First-principles data

| formula | space group | method | remark | enthalpy of formation [eV per atom] | observed |
|---|---|---|---|---|---|
| AcGaF6 | R-3m | HSE06 hybrid DFT | - | -3.58 | - |
| NbNiAl | F-43m | TPSS | - | -0.29 | - |
| ordered Sn0.5Ge0.5AsSe | Pnna | DFT-LDA | - | -0.12 | - |
| PtZn2Si | P63/mmc | BEEF-vdW | - | -0.26 | - |
| RhAl3 | Pmmn | r2SCAN meta-GGA | - | -0.62 | - |
| AgCuBi | I4mm | HSE06 hybrid DFT | - | 0.16 | - |
| TaAgCu2 | Fm-3m | SCAN | - | 0.24 | - |
| Ti2Co2Al | Immm | DFT (PBEsol) | - | -0.46 | - |
| Zr3FeRh2 | P4/mmm | DFT (PBEsol) | - | -0.58 | - |
| CdZn5S4Se2 | P3m1 | PET-OMat-S (machine-learned potential) | - | -0.74 | - |
| tetragonal Heusler FeRh2Sn | - | revTPSS | not the ground state; doubtful: it includes the strain energy of another functional's geometry | -0.32 | - |
| C3Si5Ge8 | R3m | r2SCAN meta-GGA | - | 0.44 | - |
| Mo2Si3C5 | R3m | vdW-DF3-opt1 | - | 0.16 | - |
| Sr2IrRhIn4 | Amm2 | DFT (PBEsol) | - | -0.46 | - |
| TiNb2CN2 | P-3m1 | OFR2 | - | -1.30 | - |
| iron platinum | P4/nmm | RPA@PBEsol | doubtful: it includes the strain energy of another functional's geometry | -0.20 | FePt (P4/mmm): formation enthalpy = -45.9 kJ/mol (give or take 0.02) |
| wurtzite-kesterite Ag2ZnSiS4 | - | PBEsol+D3(BJ) | - | -0.62 | - |
| SrCaLaTaO6 | Cm | DFT (PBEsol) | - | -3.15 | - |
| LaCu2Ga3 | P6/mmm | PET-OMat-S (machine-learned potential) | - | -0.43 | - |
| ordered TlO3Br0.5Cl0.5 | R3m | r2SCAN meta-GGA | - | -0.30 | - |
| ordered Ga0.25Sc0.25Al0.5N | Cm | MS2 | doubtful: it includes the strain energy of another functional's geometry | -1.13 | - |
| ordered In1.5Al0.5O3 | R-3 | TM | - | -2.08 | - |
| RuWN | Imma | DFT-LDA | - | -0.11 | - |
| WTi3Si4 | Pmm2 | vdW-DF3-opt2 | doubtful: it includes the strain energy of another functional's geometry | -0.40 | - |
| ordered Li3AuI0.5Br1.5 | C2 | HSE06 hybrid DFT | doubtful: it includes the strain energy of another functional's geometry | -1.10 | - |
| Ag2HgSiS4 | I-42m | r2SCAN meta-GGA | - | -0.43 | - |
| MgLaNi2Bi2 | P-3m1 | r2SCAN meta-GGA | - | -0.41 | - |
| calcium metavanadate | C2/m | DFT-LDA | doubtful: it includes the strain energy of another functional's geometry | -2.88 | formation enthalpy = -2329 kJ/mol (298 K, Kubaschewski's thermochemical tables) |
| Ba2SrMg2As4 | C2/m | rVV10 | doubtful: it includes the strain energy of another functional's geometry | -1.01 | - |
| ordered In0.2Al0.8Sb | I-4 | r2SCAN meta-GGA | - | -0.26 | - |
| ZrZnSi | P-6m2 | OFR2 | - | -0.56 | - |
| ordered GaAs0.75Sb0.25 | R3m | HSE06 hybrid DFT | - | -0.38 | - |